* triclinic C₈H₆Br₄ (#2): HSE06+D3 lattice constant a 4.447 Å, lattice constant b 7.485 Å, lattice constant c 8.868 Å, density 2.518 g/cm³, mean distance to the nearest neighbour 1.339 Å, shortest distance from C to its first shell of neighbours 1.083 Å [lab value: a = 4.354, b = 7.367, c = 8.714 Å (single crystal, 100 K, single-crystal X-ray diffraction, on the paper's own axes)]
* rhombohedral ordered Ga₀.₃₇₅Al₀.₆₂₅As₀.₃₇₅Sb₀.₆₂₅ (#160): r2SCAN lattice constant a 4.232 Å, lattice constant c 82.89 Å, density 4.563 g/cm³, mean distance to the nearest neighbour 2.553 Å
* BaSrZr2O6 (Amm2), -1% biaxial strain in the (100) plane: PBEsol lattice constant a 8.351 Å, lattice constant b 5.819 Å, lattice constant c 5.835 Å, density 5.896 g/cm³, mean distance to the nearest neighbour 2.210 Å, shortest distance from Ba to its first shell of neighbours 2.885 Å
* monoclinic CaSr₂Br₆ (#12), -1.5% uniaxial strain along [001]: HSE06+D3 lattice constant a 17.54 Å, lattice constant b 4.557 Å, lattice constant c 7.736 Å, density 3.733 g/cm³, mean distance to the nearest neighbour 2.970 Å, shortest distance from Ca to its first shell of neighbours 2.924 Å
* rhombohedral TlOsBr₆ (#166): r2SCAN lattice constant a 10.23 Å, lattice constant c 8.520 Å, density 5.638 g/cm³, mean distance to the nearest neighbour 2.591 Å, shortest distance from Br to its first shell of neighbours 2.466 Å, longest distance from Br to its first shell of neighbours 2.466 Å
* tetragonal Bi₂AsSeCl (#119): r2SCAN lattice constant a 4.598 Å, lattice constant c 13.22 Å, density 7.218 g/cm³, mean distance to the nearest neighbour 3.001 Å, shortest distance from Se to its first shell of neighbours 3.639 Å, longest distance from Se to its first shell of neighbours 4.025 Å
* monoclinic ordered LiBa₀.₅Sr₀.₂₅Ca₀.₂₅P (#12): HSE06 lattice constant a 17.94 Å, lattice constant b 4.412 Å, lattice constant c 7.651 Å, density 3.357 g/cm³, mean distance to the nearest neighbour 2.752 Å, β of the conventional cell 115.2 °
* tetragonal Zn₂IrSc₃ (#139), -1% biaxial strain in the (001) plane: r2SCAN lattice constant a 4.601 Å, lattice constant c 19.92 Å, density 7.209 g/cm³, mean distance to the nearest neighbour 2.812 Å, shortest distance from Ir to its first shell of neighbours 2.791 Å, longest distance from Ir to its first shell of neighbours 2.842 Å
* RuCo2GeSi2 (Amm2), -1% uniaxial strain along [001]: PBEsol lattice constant a 2.870 Å, lattice constant b 4.051 Å, lattice constant c 12.00 Å, density 8.276 g/cm³, mean distance to the nearest neighbour 2.425 Å, shortest distance from Si to its first shell of neighbours 2.397 Å
* triclinic C₅₂H₄₆O₄ (#2), at 1 GPa: rVV10 lattice constant a 8.533 Å, lattice constant b 8.967 Å, lattice constant c 11.56 Å, density 1.395 g/cm³, mean distance to the nearest neighbour 1.136 Å, shortest distance from H to its first shell of neighbours 0.997 Å [lab value: C52H46O4 (P-1): a = 8.924, b = 9.155, c = 11.963 Å (single crystal, 100 K, single-crystal X-ray diffraction, on the paper's own axes)]
* rhombohedral chromium diboride (#166), -2.4% biaxial strain in the (10-10) plane: r2SCAN lattice constant a 2.912 Å, lattice constant c 18.65 Å, density 5.450 g/cm³, mean distance to the nearest neighbour 1.830 Å, shortest distance from Cr to its first shell of neighbours 2.049 Å, longest distance from Cr to its first shell of neighbours 2.197 Å [lab value: unstrained CrB2 (P6/mmm): density 5.2 g/cm³ (ceramic, bulk density)]
* monoclinic Sn₂Cu₃NiCo₂ (#6), +0.5% uniaxial strain along [001]: PBEsol lattice constant a 4.622 Å, lattice constant b 4.220 Å, lattice constant c 5.342 Å, density 9.635 g/cm³, mean distance to the nearest neighbour 2.548 Å, shortest distance from Co to its first shell of neighbours 2.520 Å